compound & symmetry & functional & result & experimental value \\
\hline
1T-stannic selenide & - & PBE0 & formation energy -0.40 eV per atom & formation enthalpy = -124.7 kJ/mol (298 K) \\
barium gadolinium niobate double perovskite & I4/m & B3LYP & volume 15.7 Å³ per atom & volume = 15.33 Å³/atom (diffraction) \\